Calculated properties

Crystal; Space group; Case; observed; Method; Remark; Volume [Å³/atom]
ordered Hg0.5Zn0.5Se; I-42d, tetragonal; -; -; GAM; -; 28.5
YHfGe; P4/nmm, tetragonal; -; -; r²SCAN; -; 22.8
B3P2Sb; Imm2; at 2 GPa; -; r²SCAN; -; 13.3
HfTa2WC4; Pmm2; -; -; r²SCAN; -; 11.2
BaSr2ZrAl2O9; P-3m1, trigonal; -; -; PET-OMat-S (machine-learned potential); -; 12.7
HfTiMoNi; F-43m, cubic; -; -; PET-OMat-S (machine-learned potential); -; 15.8
MoRu3Al2; Cmmm, orthorhombic; -; -; BEEF-vdW; -; 14.1
BaSrTe2; P4/mmm; +1% uniaxial strain along [001]; -; PET-OMat-S (machine-learned potential); -; 41.8
CaMgLa2; Pmm2, orthorhombic; -; -; HSEsol; doubtful: it relaxed to a cell whose proportions differ from the given one's by over 8%; 33.7
YMn2GeSi; I4mm, tetragonal; -; -; vdW-DF; -; 17.0
Sn3Ge2C; I-4m2, tetragonal; -; -; mBEEF; -; 24.2
SrCuIn2Ge; I4mm, tetragonal; -; -; LDA; -; 21.6
perovskite KZnF3; -; (001) plane strained biaxially by +1.5%; unstrained KZnF3 (Pm-3m): volume = 13.29 Å³/atom (diffraction); r²SCAN; -; 13.5
Sc2TiN3; P-3m1, trigonal; -; -; rMS-RPBEl; -; 10.9
Pt3Cu2Ge; Cmmm; -; -; vdW-DF3-opt2; -; 14.0
β-ZrSi; Cmcm; -; volume = 17.49 Å³/atom (diffraction); LDA; -; 16.9